GGA-PBE predicts that rhombohedral Sb$_2$MnFeO$_6$ (R3) (remark: not the ground state) has a magnetization M of 0.7 μB/atom.
PBE0@PBE predicts that rhombohedral InAl$_3$O$_6$ (R3) (-0.75% biaxial strain in the (10-10) plane) has a calculated direct band gap of 6.049 eV.
mBJ predicts that akimotoite (magnesium metasilicate) (R-3) has an effective mass of electrons of 0.43 m₀.
HSE gives C40 CrSi2 (P6222) (at 1.5 GPa) a calculated E$_g$ of 1.2 eV. Measurements on CrSi2 (hexagonal C40, P6222) at ambient pressure find a band gap of 0.4 eV (quoted from earlier experiments).
GGA-PBE predicts that orthorhombic InGa$_3$N$_3$As (Amm2) has a density of states within about 0.2 eV of the Fermi energy of 0.088 states/eV per atom.
GGA-PBE predicts that rhombohedral Cr$_2$CN (R-3m) (no spin) has a density of states within about 0.4 eV of the Fermi energy of 1.310 states/eV per atom and a total energy with respect to the ferromagnetically initialized calculation of 148.5 meV per Cr atom.
PET-OMAD-S (machine-learned potential) predicts that tetragonal La$_2$Pt$_3$Pd$_3$ (P-4m2) (+1% biaxial strain in the (100) plane) has an E$_{strained}$ − E$_{unstrained}$ of -4.018 meV atom⁻¹ and a half-trace of the in-plane stress tensor (compression negative) of -1.650 GPa.
r2SCAN+rVV10 predicts that ZrTa (R-3m) has a density of states within about 0.2 eV of the Fermi energy of 1.272 states/eV per atom and a ⟨v$_F$⟩ of 5.305 10⁵ m/s.
GGA-PBE predicts that trigonal SbPbPO$_6$ (P312) has a ρ of 6.292 g/cm^3, a mean distance to the closest neighbouring atom of 1.874 Å, a unit cell dimension a of 5.028 Å, a cell parameter along the c axis of 5.495 Å and a ⟨d⟩ from the P site to its 6 NNs of 1.755 Å.
GGA-PBE predicts that trigonal In$_3$P$_2$As (P3m1) has a cell volume per atom of 28 Å^3/atom.
WC predicts that cubic Sc$_6$Lu$_2$CN (Fm-3m) has a density of states within about 0.2 eV of the Fermi energy of 1.713 states/eV per atom.
PET-OMat-S (machine-learned potential) predicts that rocksalt zinc telluride (Fm-3m) (remark: without LO-TO splitting) has a highest-frequency Γ mode without LO–TO splitting of 42 cm^-1. Experiment gives ZnTe (F-43m) a highest zone-centre phonon of 176.8 cm⁻¹ (inelastic neutron scattering at room temperature).